First-principles data

Task: estimate the Hartree-Fock result for tetragonal Sr2CrTaO6 [No. 87] (remark: not the ground state).
Answer: magnetic moment 0.30 μB per atom

Task: estimate the HISS result for cubic Rb2LiMoF6 [No. 225] (in the unit cell of K2LiMoF6).
Answer: magnetic moment 0.30 μB per atom

Task: estimate the HSE06+D3(BJ) result for rhombohedral CrSiTe3 [No. 148] (+2.4% [1-100] uniaxial strain, lateral dimensions fixed).
Answer: magnetic moment 0.60 μB per atom
Experiment gives unstrained CrSiTe3 (R-3) a saturation moment per atom of 0.56 μB (single crystal, 2 K, vibrating sample magnetometry).

Q: What does r2SCAN meta-GGA give for Ti3Mn2Fe [P4/mmm] (+3% biaxial strain in the (001) plane, other dimensions held) (remark: doubtful)?
A: The magnetic moment is 0.51 μB per atom.

Task: estimate the rVV10 result for trigonal VTe2 [No. 164].
Answer: magnetic moment 0.41 μB per atom

Task: estimate the MS-PBEl result for cubic AgCoZnGa [No. 216].
Answer: magnetic moment 0.38 μB per atom

Q: What does r2SCAN meta-GGA give for hexagonal Fe3GaSi2 [No. 191]?
A: The magnetic moment is 0.00 μB per atom.

Task: estimate the rev-vdW-DF2+U result for triclinic CuV2O6 [No. 2] (+1% [001] uniaxial strain).
Answer: magnetic moment 0.11 μB per atom

Q: What does optB86b-vdW give for rhombohedral LiNi [No. 166] (in the unit cell of MgNi)?
A: The magnetic moment is 0.05 μB per atom.

Q: What does DFT-LDA give for Mn2C [I4/mcm]?
A: The magnetic moment is 0.16 μB per atom.

Task: estimate the DFT-LDA result for cubic Zr3FeO [No. 221] (in the unit cell of Zr3TiO).
Answer: magnetic moment 0.46 μB per atom

Task: estimate the LAK result for monoclinic Sr2RuCdO6 [No. 12].
Answer: magnetic moment 0.20 μB per atom

Task: estimate the rev-vdW-DF2 result for cubic In2MnCuF6 [No. 225].
Answer: magnetic moment 0.40 μB per atom

Q: What does DFT (PBEsol) give for monoclinic La2CrMoO8 [No. 5] (+1% [001] uniaxial strain)?
A: The magnetic moment is 0.17 μB per atom.

Task: estimate the HSE12 result for cubic RhNiCu2 [No. 225] (in the unit cell of RhNiZn2).
Answer: magnetic moment 0.43 μB per atom

Task: estimate the r2SCAN meta-GGA result for CmPt2 [Fd-3m].
Answer: magnetic moment 2.35 μB per atom

Task: estimate the r2SCAN meta-GGA result for cubic Ba2CrTeO6 [No. 225].
Answer: magnetic moment 0.38 μB per atom

Task: estimate the AM05 result for V3Mn6Zn2Cd [Cmmm] (remark: doubtful).
Answer: magnetic moment 0.90 μB per atom

Task: estimate the r2SCAN+rVV10 result for tetragonal Nb5Fe [No. 123] (remark: doubtful).
Answer: magnetic moment 0.07 μB per atom

Task: estimate the rev-vdW-DF2 result for tetragonal AgCuAsO4 [No. 82] (+4.5% [100]/[001] shear strain).
Answer: magnetic moment 0.14 μB per atom

Task: estimate the vdW-DF-cx result for orthorhombic CoNiAgIr [No. 25] (+1% [010] uniaxial strain, lateral dimensions fixed).
Answer: magnetic moment 0.68 μB per atom

Task: estimate the DFT-LDA result for TaCuCo4 [F-43m].
Answer: magnetic moment 0.40 μB per atom

Task: estimate the HSEsol result for Heusler MnCo2Sb [No. 225].
Answer: magnetic moment 1.50 μB per atom

Task: estimate the rSCAN result for Heusler FeCo2Ga (-1.5% [111] uniaxial strain).
Answer: magnetic moment 1.28 μB per atom
As measured, unstrained FeCo2Ga (Fm-3m) has a saturation moment per atom of 1.292 μB.